Simulation summary

Crystal & Space group & Case & expt. & Theory & Remark & Result \\
\hline
barium strontium thallium iodide BaSrTl2I6 & R3, rhombohedral & ε_[0001] = +1.5%, uniaxial & - & PBEsol+D3 & doubtful: it relaxed to a cell whose proportions differ from the given one's by over 8% & harmonic average of the effective mass of holes over crystal directions 1.139 m₀; ΔE vs. the undeformed cell 0.068 meV/atom; longitudinal stress in uniaxial tension (+) or compression (−) 0.044 GPa \\
HfTi4Te10 & P-3m1 & - & - & HSE06+D3(BJ) & doubtful: it includes the strain energy of another functional's geometry & E_f -0.83 eV per atom \\
TaNbB4 & Immm & - & - & DFT (r2SCAN) & - & D_calc 9.568 g cm⁻³; mean NN distance 2.002 Å \\
chromium nickel phosphide Cr3NiP4 & Cm, monoclinic & - & - & PBEsol+DMFT & - & largest long-lived d-shell local moment in the paramagnetic state 0.858 Bohr magnetons; maximum instantaneous local moment of a d shell 2.081 Bohr magnetons; quasiparticle mass enhancement 1.588 \\
intermetallic TiNbMoCu & Pmmm, orthorhombic & +1% isotropic strain within the (001) plane & - & DFT (r2SCAN) & - & near-Fermi-level density of states (DOS, window half-width ≈ 0.4 eV) 0.844 states/eV per atom; ΔE vs. the undeformed cell 2.281 meV/atom; average in-plane stress (tensile positive) 2.490 GPa \\
intermetallic MnFe2PtNi2 & P4mm, tetragonal & - & - & MACE-MPA-0 (machine-learned potential) & - & bulk elastic modulus 167 GPa \\
intermetallic TiCoPtAl & Pmma, orthorhombic & ε_[010] = -0.75%, uniaxial & - & DFT (r2SCAN) & - & near-Fermi-level density of states (DOS, window half-width ≈ 0.2 eV) 0.573 states/eV per atom; ΔE vs. the undeformed cell 0.282 meV/atom; longitudinal stress in uniaxial tension (+) or compression (−) -0.918 GPa \\
Cs4RbCuO2Se & P4/mmm, tetragonal & - & - & DFT (LDA) & doubtful: it includes the strain energy of another functional's geometry & E_f -1.20 eV per atom \\
B1 rubidium fluoride & - & ε_[110] = +1%, uniaxial & unstrained RbF (Fm-3m): band gap 10.4 eV & HSEsol & - & theoretical band gap 7.57 eV \\
Pb4SO3 & P-43m, cubic & - & - & MACE-MPA-0 (machine-learned potential) & - & E_f -0.85 eV per atom \\
hafnium zirconium iron antimonide Hf3Zr3FeSb2 & P-62m, hexagonal & - & - & DFT (LDA) & doubtful: it includes the strain energy of another functional's geometry & E_f -0.58 eV per atom \\
C10H2I2O2S2 & P2_1/c, monoclinic & P = 1.5 GPa & C10H2I2O2S2 (P21/c) at ambient pressure: volume 16.37 Å³/atom (93 K, diffraction) & HSE06+D3(BJ) & - & cell volume per atom 14.6 Å^3/atom \\